compound	space group	case	measured	functional	remark	highest zone-center phonon frequency [cm⁻¹]
Pd5Sr	No. 191	-	-	r2SCAN meta-GGA	without LO-TO splitting	244
CdHOBr	P63mc	+4.5% biaxial strain in the (0001) plane, other dimensions held	-	r2SCAN meta-GGA	without LO-TO splitting	3716
CoTa2	No. 140	-	-	r2SCAN meta-GGA	without LO-TO splitting	328
In5As4Sb	No. 119	+2.4% strain along [001], no Poisson relaxation	-	GFN1-xTB (tight binding)	without LO-TO splitting	226
Li2KRbSe2	No. 99	(110) biaxial strain, ε = +1.5%	-	DFT-LDA	without LO-TO splitting	369
AuCs3I2	No. 139	at the lattice parameters of Rb3AuI2	-	rev-vdW-DF2	without LO-TO splitting	101
Ni2PdVGe2	No. 99	at 15 gigapascals	-	HSE06 hybrid DFT	without LO-TO splitting	342
ZnHg2Cd2S5	No. 119	(001) biaxial strain, ε = -0.5%	-	PET-OMat-S (machine-learned potential)	without LO-TO splitting	279
MgIn2Se4	I-42m	-0.8% biaxial strain in the (110) plane	-	PET-MAD-S 1.6 (machine-learned potential)	without LO-TO splitting	292
SnZnPdSc	No. 216	-	-	PET-MAD-S 1.6 (machine-learned potential)	without LO-TO splitting	205
Hf4PtCu	P4/mmm	-	-	HSE06 hybrid DFT	without LO-TO splitting	178
ZrN	P-62m	-	-	HSE06 hybrid DFT	without LO-TO splitting	711
GaYH6	No. 166	(0001) biaxial strain, ε = +2%	-	PET-OMAD-S (machine-learned potential)	without LO-TO splitting	1547
Cu10SnGe	C2/m	at 6 GPa	-	PET-OMat-S (machine-learned potential)	without LO-TO splitting	253
SnZrO4	No. 119	-	-	r2SCAN meta-GGA	without LO-TO splitting	713
Sn7Ge	No. 8	at 2 gigapascals	-	PET-OMat-S (machine-learned potential)	without LO-TO splitting	211
Zn2CdSTe2	No. 119	-3% [001] uniaxial strain	-	r2SCAN meta-GGA	without LO-TO splitting	253
RhTa	No. 51	-	-	PET-OMAD-S (machine-learned potential)	without LO-TO splitting	202
Ba4SbBiO	No. 107	-	-	r2SCAN meta-GGA	without LO-TO splitting	235
Ga4CdP4Se	No. 160	-1% [0001] uniaxial strain	-	DFT (PBEsol)	without LO-TO splitting	371
YRb2H5	No. 107	-	-	r2SCAN meta-GGA	doubtful: it relaxed to a cell whose proportions differ from the given one's by over 8%; without LO-TO splitting	1353
AlB2-type vanadium diboride	-	+3% strain along [0001], no Poisson relaxation	-	N12	without LO-TO splitting	921
AlCoSi	No. 11	at 3 gigapascals	-	r2SCAN meta-GGA	without LO-TO splitting	473
PtSr2H4	No. 139	(001) biaxial strain, ε = +1%	-	LDA+SOC	without LO-TO splitting	2007
Bi6WO12	R-3	+3% shear strain between [1-100] and [11-20]	-	r2SCAN meta-GGA	without LO-TO splitting	814
palladium diselenide	No. 14	-	PdSe2 (orthorhombic puckered pentagonal layered, Pbca): highest zone-centre phonon = 271.5 cm⁻¹ (300 K, Raman)	r2SCAN+rVV10	without LO-TO splitting	262
RuTe2	Pa-3	-	highest zone-centre phonon = 247 cm⁻¹ (single crystal, 80 K, far-infrared reflectance peak)	DFT-LDA	without LO-TO splitting	238
Al2Ga2PAs3	No. 42	(001) biaxial strain, ε = +0.75%	-	r2SCAN meta-GGA	without LO-TO splitting	412
BiAuOSe	No. 67	-	-	DFT (PBEsol)	without LO-TO splitting	392
Al6As5Sb	No. 25	-	-	GFN1-xTB (tight binding)	without LO-TO splitting	372
PtK2S2	No. 71	(010) biaxial strain, ε = +1%	-	DFT (PBEsol)	without LO-TO splitting	349
GaAl2B2N5	R3m	-	-	DFT (PBEsol)	without LO-TO splitting	1182